compound & space group & experimental value & theory & enthalpy of formation [eV/atom] \\
\hline
tin selenide & I4/m & SnSe (Pnma): formation enthalpy = -83.27 kJ/mol (298 K, Knudsen effusion mass spectrometry) & rVV10 & -0.34 \\